DFT-PBEsol run on Ga2AlN2As (Imm2) finished: lowest optical phonon frequency at Γ (imaginary shown as negative) = 100.9 1/cm
DFT-r2SCAN run on In2GaP3 (P3m1), -0.75% biaxial strain in the (0001) plane finished: strain along the (0001) plane normal = 0.402 %
TM run on Ba3SrTa2O9 (P-3m1) finished: average volume per atom = 15.6 A^3/atom; vs experimental value: Ba3SrTa2O9 (P63/mmc): volume = 16.34 Å³/atom (diffraction)
PET-MAD-S 1.6 (machine-learned potential) run on Pb4CdSe5 (I4/m) finished: maximum zone-centre vibrational frequency of the computational cell = 140.3 1/cm
DFT-PBEsol run on Eu4O4SeS (C2/m) finished: average distance d_avg from S to the 6 nearest atoms = 2.943 Å, average distance d_avg from Se to the 6 nearest atoms = 2.963 Å
PET-MAD-S 1.6 (machine-learned potential) run on ordered LiBr0.2I0.8 (I4/mmm) (remark: without LO-TO splitting) finished: highest Γ-point phonon frequency = 314 1/cm
DFT-r2SCAN run on CsCl-type FeSi, -1% biaxial strain in the (111) plane (remark: doubtful) finished: mean carrier speed at the Fermi energy = 1.437 10⁵ m/s
PET-OMAD-S (machine-learned potential) run on CsRbTe (F-43m) finished: average volume per atom = 53.4 A^3/atom
DD-r²SCANH run on KRbMg2Sb2 (P4mm) finished: computed E_gap = 2.26 eV
HSEsol run on Pd7Sb (Fm-3m) finished: average volume per atom = 15.0 A^3/atom
DFT-HSE06 run on LuZr3 (P-6m2) finished: formation energy per atom = 0.03 eV/atom
PET-MAD-S 1.6 (machine-learned potential) run on beta-WB (Cmcm), +0.5% uniaxial strain along [001] finished: average volume per atom = 10.4 A^3/atom; vs experimental value: unstrained WB (I41/amd): volume = 10.27 Å³/atom (diffraction)
mBEEF run on TiSnPtTe6 (P3m1) finished: D(E) averaged from about 0.2 eV below to about 0.2 eV above E_F = 0.405 states/eV per atom
DFT (LDA) run on Ga2AlPSb2 (P3m1), +1.5% uniaxial strain along [1-100] finished: computed E_gap = 0.00 eV
DFT-r2SCAN run on ScIrAg6 (Fm-3m), on the lattice of ScIrRh6 (remark: doubtful) finished: D(E) averaged from about 0.2 eV below to about 0.2 eV above E_F = 0.457 states/eV per atom
DD-RSH-CAM run on MgPbF6 (R-3) finished: computed E_gap = 9.33 eV